Crystal, Symmetry, Case, Theory, Remark, Result, measured
BaMnSb₂, "I4/mmm, No. 139", at 4 GPa, DFT (PBEsol), -, unit-cell parameter a 4.288 Å; c 23.20 Å; density 6.785 g/cm³; average nearest-neighbor distance ⟨d_NN⟩ 2.934 Å; minimum first-shell coordination distance d_min of Sb 2.646 Å; d_max from Sb to its first coordination shell 3.032 Å, "BaMnSb2 (D023, I4/mmm) at ambient pressure: a = 4.53, c = 24.34 Å"
cubic In₂Ge₂O₇, -, at 1.5 GPa, DFT (PBEsol), -, mean atomic volume 10.5 Å3/atom, "In2Ge2O7 (C2/m) at ambient pressure: volume 12.73 Å³/atom (300 K, diffraction)"
Ti7Cu3Al4, P4mm, "-3% biaxial strain in the (001) plane, other dimensions held", DFT (PBE), doubtful, maximum site-projected spin moment 0.030 Bohr magnetons; strain energy per atom 23.26 meV atom⁻¹, -
Sc2In3AlN6, Pm, -, r2SCAN meta-GGA, -, calculated E_g (direct) 2.219 eV, -
AgCrTe₂, "R3m, No. 160", +1% biaxial strain in the (0001) plane, DFT (PBE), without LO-TO splitting, top zone-centre optical mode 214 cm-1, -
FeTaTe₄, "P2/m, No. 10", -, DFT-LDA, doubtful: it includes the strain energy of another functional's geometry, heat of formation -0.11 eV atom⁻¹, -
PbHgSe₂, "P3m1, No. 156", -, r2SCAN+D3(BJ), -, mean atomic volume 32.3 Å3/atom, -
Cu₂GaAlO₄, "P3̄m1, No. 164", "+3% biaxial strain in the (0001) plane, other dimensions held", GW (G₀W₀@PBE), -, calculated E_g (direct) 3.002 eV, -
ordered Si₂.₅Ge₀.₅C₂, "I4̄, No. 82", -, rSCAN, doubtful, CBM effective mass 0.26 m₀, -
MgGeN₂, "P3m1, No. 156", -, DFT-LDA, -, Hill-averaged shear modulus G_H 78.48 GPa; VRH-averaged elastic modulus E 199.3 GPa; stiffness matrix element C11 266.9 GPa; stiffness matrix element C12 100.2 GPa; stiffness matrix element C13 65.36 GPa, -
anatase HfO₂, "I4₁/amd, No. 141", +1% biaxial strain in the (001) plane, DFT-LDA, -, calculated E_g 4.31 eV, unstrained HfO2 (P21/c): band gap 5.9 eV
cubic perovskite KZnF₃, -, "-2.4% uniaxial strain along [001], other dimensions held", HSE06 hybrid DFT, "doubtful: the step to a band edge, which was taken from another method's bands, may not hold here", calculated E_g 6.04 eV, -